| compound | space group | case | measured | theory | remark | result |
|---|---|---|---|---|---|---|
| RbInHf2O6 | I-42m | at a pressure of 4 GPa | - | PBE | - | computed minimum direct energy gap 1.648 eV |
| ordered TlGaSe1.5Te0.5 | P3m1 | +2.4% uniaxial strain parallel to [11-20] | - | PET-MAD-S 1.6+D3(BJ) (machine-learned potential) | - | cell volume per atom 28.8 Å³/atom |
| TaNb3Si3Ge | Pm | +2.4% uniaxial strain along [001] | - | PBEsol | - | DOS near E_F (about ±0.2 eV) 0.501 states/eV per atom; strain energy per atom 3.404 meV atom⁻¹; longitudinal stress in uniaxial tension (+) or compression (−) 1.366 GPa |
| ordered In0.5Ga0.5N | P-4m2 | - | In0.5Ga0.5N (alloy, wurtzite, P63mc): band gap = 1.75 eV (film, 295 K, optical absorption) | PBE | - | computed E_g 0.22 eV |
| Hf2VS6 | C2/m | +2.4% biaxial strain in the (010) plane | - | PBE+D3(BJ) | - | DOS near E_F (about ±0.2 eV) 0.455 states/eV per atom; spin polarisation in the vicinity of the Fermi level 95.18 %; maximum site-projected spin moment 1.013 Bohr magnetons; strain energy per atom 6.281 meV atom⁻¹; ⟨σ_∥⟩ (tension positive) 2.145 GPa |
| Ti5NiSnGe | Amm2 | - | - | PBEsol | - | computed E_g 0.00 eV |
| ordered Hf0.25Ti0.75O2 | Pm | (001) in-plane biaxial strain of -2% | - | SCAN | - | electron effective mass m* 2.34 m_0 |
| LaRu4P12 | Im-3 | +1% uniaxial deformation along [001], cell otherwise fixed | - | r2SCAN | - | mean distance to the closest neighbouring atom 2.364 Å; smallest first-neighbour distance of ruthenium 2.368 Å; longest Ru bond length in the first coordination shell 2.378 Å |
| SbVTe4 | - | 2D form, +3% in-plane uniaxial strain perpendicular to the shortest lattice vector, other dimensions fixed | - | PBE | - | computed E_g 0.00 eV |
| ZrPtSe2Te2 | - | 2D form, biaxial strain ε_∥ = -1.5% | - | PBEsol | doubtful | IP 4.61 eV |
| Na4NI | P-6m2 | - | - | LDA | - | computed E_g 0.00 eV |
| FeSb | Cmcm | - | - | PW91 | - | cell volume per atom 18.4 Å³/atom |
| CuScSiO4 | I212121 | at 3 GPa | - | PBEsol | doubtful: it relaxed to a cell whose proportions differ from the given one's by over 8% | cell volume per atom 11.0 Å³/atom |
| Bi2Se3 (bismuth triselenide) | - | 2D form | - | PBE+D4 | - | formation energy from the elements -0.33 eV per atom |
| TaSiC2 | Pm | - | - | PET-OMat-S (machine-learned potential) | - | formation energy from the elements 0.06 eV per atom |
| NbWTi2O8 | P2/m | (010) in-plane biaxial strain of -1% | - | PBEsol | - | a-axis lattice constant 4.704 Å; length of lattice vector b 2.916 Å; lattice parameter c 9.414 Å; calculated density 6.440 g cm⁻³; mean distance to the closest neighbouring atom 1.956 Å; smallest first-neighbour distance of oxygen 1.941 Å |
| CuFeRh2F12 | P-1 | - | - | r2SCAN | doubtful: it includes the strain energy of another functional's geometry | formation energy from the elements -1.98 eV per atom |
| w-BN | P63mc | -0.75% biaxial strain in the (0001) plane | unstrained BN (F-43m): volume = 5.91 Å³/atom (diffraction) | non-SCC DFTB (tight binding) | - | cell volume per atom 6.3 Å³/atom |
| PbSnO3 (lead metastannate) | Amm2 | (010) in-plane biaxial strain of +2.25% | unstrained PbSnO3 (Fd-3m): volume = 15.39 Å³/atom (diffraction) | LDA | - | cell volume per atom 13.7 Å³/atom |
| CsAg2Fe2F7 | I4/mmm | - | - | PBE+U | - | magnetic moment per atom 0.00 μB/atom |
| Cu4ClI3 | Cm | +5.4% shear strain between [001] and [010] | - | PET-MAD-S 1.6 (machine-learned potential) | - | strain energy per atom 3.003 meV atom⁻¹; shear stress σ_s 0.721 GPa |
| LuN2 | Fm-3m | - | - | PBE | - | cell volume per atom 13.1 Å³/atom |
| NbSiC2 | P3m1 | - | - | PBE | - | lowest Γ-point phonon frequency excluding acoustic modes (imaginary reported as negative) 47.84 cm-1 |
| chalcopyrite silver gallium diselenide | - | (001) in-plane biaxial strain of -1.2% | unstrained AgGaSe2 (I-42d): band gap = 1.83 eV (direct) | HSE06@PBE | - | computed minimum direct energy gap 1.294 eV |
| GeSiO4 | P63 | at 6 GPa | - | PBE | - | harmonic mean of the directional hole effective masses 2.047 m_0 |
| ordered NaBiS1.5Se0.5 | Imm2 | -3.6% uniaxial strain parallel to [010] | - | PBE | - | a-axis lattice constant 5.758 Å; length of lattice vector b 5.586 Å; lattice parameter c 12.08 Å; calculated density 5.463 g cm⁻³; mean distance to the closest neighbouring atom 2.801 Å; smallest first-neighbour distance of sodium 2.795 Å |
| InBP2 | P-4m2 | - | - | PET-OMat-S (machine-learned potential) | without LO-TO splitting | ω_max(Γ) 619 cm-1 |
| Ag3Cu2PdSn2 | R3m | - | - | PBEsol | - | calculated density 10.02 g cm⁻³; mean distance to the closest neighbouring atom 2.749 Å; a-axis lattice constant 4.525 Å; lattice parameter c 22.28 Å; mean distance d_avg of the 8 nearest atoms from the Pd site 2.776 Å |
| LuCoF6 | P4_2/mcm | - | - | r2SCAN | - | maximum site-projected spin moment 3.260 Bohr magnetons |
| zinc-blende mercuric selenide | - | (001) in-plane biaxial strain of -1.2% | - | LDA | - | strain energy per atom 0.977 meV atom⁻¹; ⟨σ_∥⟩ (tension positive) -0.476 GPa |
| Cr3GaB4 | Pmmm | (001) in-plane biaxial strain of +2.4% | - | PBE+rVV10L | - | DOS near E_F (about ±0.2 eV) 0.596 states/eV per atom; strain energy per atom 15.14 meV atom⁻¹; ⟨σ_∥⟩ (tension positive) 11.29 GPa |
| hexagonal-diamond germanium | P6_3/mmc | - | Ge (cubic, Fd-3m): transverse speed of sound = 3.207 km/s (0 K); Ge (diamond type, Fd-3m): Debye temperature = 360 K | PET-OMat-S (machine-learned potential) | - | aggregate shear-wave velocity V_S 2.839 km/s; Debye temperature from elastic constants 323.4 K |